Task: estimate the PBEsol result for rock salt SnAs (space group Fm3̄m).
Answer: average volume per atom 23 Å3/atom

Task: estimate the PBEsol result for La4LuSc3O12 (space group P-1) (+1.5% shear strain between [010] and [100]).
Answer: electron effective mass 1.36 m_e

Task: estimate the PBEsol result for MnTe (space group P6₃/mmc) (remark: not the ground state).
Answer: magnetic moment per atom 1.9 μB per atom

Q: What does PBE give for wurtzite AlN?
A: The theoretical smallest direct gap is 4.175 eV.
In experiments on it, the band gap is 6.2 eV (wurtzite, 298 K).

Task: estimate the PBE result for Ti₂NbSi₆ (space group C222) ([010] axis strained uniaxially by -0.75%).
Answer: longest center-to-vertex distance in the Si coordination polyhedron 3.309 Å and average lateral strain 0.090 %

Task: estimate the PBE result for MgZnSSe (space group R3m).
Answer: average volume per atom 23 Å3/atom

Q: What does PBE+D3(BJ) give for ordered In₀.₅Al₁.₅O₃ (space group Cm) (-1% equibiaxial strain in (001))?
A: The electron effective mass is 0.35 m_e.

Task: estimate the SevenNet-l3i5 (machine-learned potential) result for Cu₅AgPt₂ (space group Cmmm) ((010) plane strained biaxially by +1.5%, remaining dimensions unchanged).
Answer: strain energy E_s 6.360 meV per atom and average of the two in-plane principal stresses (tension taken as positive) 4.785 GPa

Q: What does PET-OMat-S (machine-learned potential) give for Ru₃Ta (space group Pm3̄m)?
A: The longitudinal acoustic velocity (polycrystalline average) is 5.487 km s⁻¹, the v_t (polycrystal) is 2.895 km s⁻¹ and the θ_D^el is 392.6 K.

Q: What does r2SCAN give for Nb₅TaN₆ (space group P3m1)?
A: The average volume per atom is 13 Å3/atom.

Task: estimate the PBEsol result for RbC₈ (space group P6/mmm) (+3% equibiaxial strain in (0001)).
Answer: average volume per atom 14 Å3/atom

Q: What does SCAN give for Ag₃ScC (space group Pm3̄m)?
A: The average volume per atom is 16 Å3/atom.

Q: What does LDA give for WMnSr₂O₆ (space group Fm3̄m) (using the Sr₂CuWO₆ cell parameters) (remark: doubtful: the cell isn't fully relaxed)?
A: The electronic density of states near the Fermi level (within about 0.2 eV) is 0.335 states/eV per atom, the spin polarization around the Fermi energy is -77.65 % and the largest local magnetic moment (spin contribution) is 1.282 μB.
Experiment gives unstrained WMnSr2O6 (P21/c) an ordered moment of 4.54 μB (for Mn, 2.4 K, neutron powder diffraction).

Q: What does PET-OMat-S (machine-learned potential) give for Li2Co3NbO8 (space group P63mc) (+2.4% uniaxial strain along [11-20])?
A: The average volume per atom is 10 Å3/atom.

Q: What does PBEsol give for AlGa₂P₃ (space group P3m1) (+2.4% [11̄00] uniaxial strain, lateral dimensions fixed)?
A: The theoretical E_gap is 1.4 eV.

Task: estimate the vdW-DF-cx result for Mg₃B₅C (space group Amm2) (+2.4% equibiaxial strain in (010)).
Answer: electronic density of states near the Fermi level (within about 0.2 eV) 0.161 states/eV per atom